Task: estimate the r2SCAN result for the (010) surface of Al3AsSb2 (space group Imm2) (12.7 Å film).
Answer: ionization potential 5.14 eV

Q: What does PBEsol give for bcc elemental iron (space group Im-3m, no. 229)?
A: The net magnetic moment μ is 2.11 Bohr magnetons per atom.
Experimentally, it has a saturation moment per atom of 2.22 μB (ground state).

Task: estimate the GW (G0W0 from PBE) result for SnGe2SiO8 (space group Pm, no. 6).
Answer: computed band gap 3.77 eV

Q: What does PBE give for a neutral vacant N site (next to 1 Al and 3 Ga) in GaAlNP (space group P3m1, no. 156) (calculated in a cell of 36 atoms) (remark: doubtful)?
A: The net spin magnetisation per cell is 0.344 Bohr magnetons and the largest atomic spin magnetic moment is 0.032 Bohr magnetons.

Task: estimate the PBEsol result for B2 NiAl (space group Pm-3m).
Answer: mean atomic volume 11.7 A^3/atom
Experiment gives it a volume of 11.96 Å³/atom (diffraction).

Task: estimate the r2SCAN result for the (0 1 0) face of W2MoSi6 (space group Fmmm, no. 69) (3.9 Å thin film) (remark: doubtful: it includes the strain energy of another functional's geometry).
Answer: surface energy 2.54 J/m^2

Q: What does r2SCAN+D3(BJ) give for an As atom occupying a Te lattice site in platinum ditelluride (space group P-3m1, no. 164) (site fraction 1/18)?
A: The density of electronic states g(E) within roughly 0.4 eV on either side of the Fermi level is 0.308 states/eV per atom.

Q: What does BLYP give for the (1 1 0) face of fcc elemental tin (3.4 Å thin film)?
A: The computed band gap is 0.00 eV.
In the lab, bulk Sn (α (gray tin), Fd-3m) shows a band gap of 0.0 eV (zero-gap).

Task: estimate the HSE06@PBE result for the (11-20) surface of wurtzite GaAs (space group P63mc) (6.0 Å film).
Answer: ionization potential 5.68 eV
In experiments on GaAs (F-43m), the ionisation energy is 5.56 eV.

Q: What does HSE06 give for the (1 1 0) face of anatase titanium(IV) oxide (space group I41/amd, no. 141) (4.0 Å thin film)?
A: The computed band gap is 3.49 eV.
When bulk TiO2 (anatase, I41/amd) is measured, the band gap is 3.2 eV.

Task: estimate the PBEsol result for the (0 1 0) face of FeCoB (space group Ima2, no. 46) (7.5 Å thin film).
Answer: E_vac − EF 3.97 eV

Q: What does PBE give for Sn3Si3Ge2 (space group Cm, no. 8)?
A: The E_f is 0.18 eV/atom.

Q: What does PBEsol give for La3YAl4O12 (space group Im-3m, no. 229)?
A: The E_f is -3.39 eV/atom.

Q: What does PBE give for Cd4TeSe3 (space group P-43m, no. 215)?
A: The Voigt–Reuss–Hill shear modulus is 14.52 GPa, the Young's modulus (Voigt–Reuss–Hill average) is 39.12 GPa, the mixing enthalpy with respect to F-43m CdTe and F-43m CdSe is 10.39 meV atom⁻¹, the VRH Poisson's ratio is 0.347, the polycrystalline longitudinal sound velocity is 3.392 km/s and the polycrystalline shear wave velocity is 1.641 km/s.

Q: What does GFN1-xTB (tight binding) give for SiGe7 (space group P-43m, no. 215)?
A: The computed highest occupied to lowest unoccupied eigenvalue gap is 0.193 eV.

Q: What does SevenNet-l3i5 (machine-learned potential) give for BaMnCoAs2 (space group I-4m2, no. 119)?
A: The second-order elastic constant C44 is 27.63 GPa.